With MACE-MPA-0 (machine-learned potential), we obtain for CdNa2Se4Si [I-42m] (remark: without LO-TO splitting) an ω_max(Γ) of 385 cm⁻¹.
With DFT-PBEsol, we obtain for Ca3O4Zn [Cmmm] (remark: without LO-TO splitting) an ω_max(Γ) of 513 cm⁻¹.
Calculations on Co2NiTi [P4/mmm] with EAM (force field) (remark: without LO-TO splitting) yield an ω_max(Γ) of 332 cm⁻¹.
Calculations on Ni2Si2Y [I4/mmm] (+2% equibiaxial strain in (110), other strain components zero) with DFT-HSE06 (remark: without LO-TO splitting) yield an ω_max(Γ) of 339 cm⁻¹.
With SevenNet-0 (machine-learned potential), we obtain for SrLaAg2Sn2 [P-3m1] (remark: without LO-TO splitting) an ω_max(Γ) of 130 cm⁻¹.
With DFT-r2SCAN, we obtain for AsGa8P7 [P3m1] (remark: without LO-TO splitting) an ω_max(Γ) of 391 cm⁻¹.
In experiments on MoP (P-6m2), the highest zone-centre phonon is 409 cm⁻¹ (single crystal, Raman at room temperature). With DFT-PBEsol, we obtain for WC-type MoP (remark: without LO-TO splitting) an ω_max(Γ) of 411 cm⁻¹.
With DFT-r2SCAN, we obtain for BaCu4Sb2 [Cmmm] (remark: without LO-TO splitting) an ω_max(Γ) of 225 cm⁻¹.
Calculations on CdZn4Te4S [I-4] with DFT-HSE06 (remark: without LO-TO splitting) yield an ω_max(Γ) of 274 cm⁻¹.
Calculations on AgCa2In [P4/mmm] with DFT-PBEsol (remark: without LO-TO splitting) yield an ω_max(Γ) of 201 cm⁻¹.
Calculations on O4Sc2Sr [Pnma] with DFT-HSE06 (remark: without LO-TO splitting) yield an ω_max(Γ) of 654 cm⁻¹.
With DFT-PBEsol, we obtain for TiV2 [Cmmm] (remark: without LO-TO splitting) an ω_max(Γ) of 273 cm⁻¹.
Calculations on B2Ga2Al3P7 [R3m] with DFT-r2SCAN (remark: without LO-TO splitting) yield an ω_max(Γ) of 715 cm⁻¹.
Calculations on Br3Si [R-3] (external pressure of 1 GPa) with rVV10 (remark: without LO-TO splitting) yield an ω_max(Γ) of 536 cm⁻¹.
Calculations on CdGa2O4 [P-42m] (+1.2% equibiaxial strain in (001)) with DFT-PBEsol (remark: without LO-TO splitting) yield an ω_max(Γ) of 656 cm⁻¹.
In the lab, unstrained GeO4Zr (I41/a) shows a highest zone-centre phonon of 802 cm⁻¹ (powder, Raman spectroscopy). Calculations on GeO4Zr [I41/a] (-0.8% equibiaxial strain in (100)) with rigid-ion Morse (force field) (remark: without LO-TO splitting) yield an ω_max(Γ) of 914 cm⁻¹.
With DFT-HSE06, we obtain for CdPb2Se3 [P-3m1] (remark: without LO-TO splitting) an ω_max(Γ) of 156 cm⁻¹.
Calculations on BaSe2 [I4/mmm] with DFT-PBEsol (remark: without LO-TO splitting) yield an ω_max(Γ) of 272 cm⁻¹.
Calculations on BrClH2K4 [P2/m] (+1.5% equibiaxial strain in (001)) with PET-OMat-S (machine-learned potential) (remark: without LO-TO splitting) yield an ω_max(Γ) of 549 cm⁻¹.
Calculations on Ba3SrTaNbS9 [P3m1] with MACE-MPA-0 (machine-learned potential) (remark: without LO-TO splitting) yield an ω_max(Γ) of 424 cm⁻¹.
With DFT (LDA), we obtain for IrMgNbNi [F-43m] (remark: without LO-TO splitting) an ω_max(Γ) of 325 cm⁻¹.
Calculations on Cd3MgS4 [P-43m] (-2.4% equibiaxial strain in (001)) with DFT-HSE06 (remark: without LO-TO splitting) yield an ω_max(Γ) of 342 cm⁻¹.
Calculations on Ba2BrInO3 [P4/nmm] (+2% equibiaxial strain in (001)) with DFT-PBEsol (remark: without LO-TO splitting) yield an ω_max(Γ) of 580 cm⁻¹.
With DFT-PBEsol, we obtain for Al5N6Sc [P3m1] (remark: without LO-TO splitting) an ω_max(Γ) of 829 cm⁻¹.